{"formula": "rock-salt SnP", "sg": "Fm-3m", "xc": "DFT (r2SCAN)", "bulk modulus B [GPa]": 82}
{"formula": "antifluorite magnesium germanide", "xc": "DFT (PBEsol)", "bulk modulus B [GPa]": 53, "experiment": "bulk modulus 54.6 GPa (single crystal, from measured single-crystal elastic constants)"}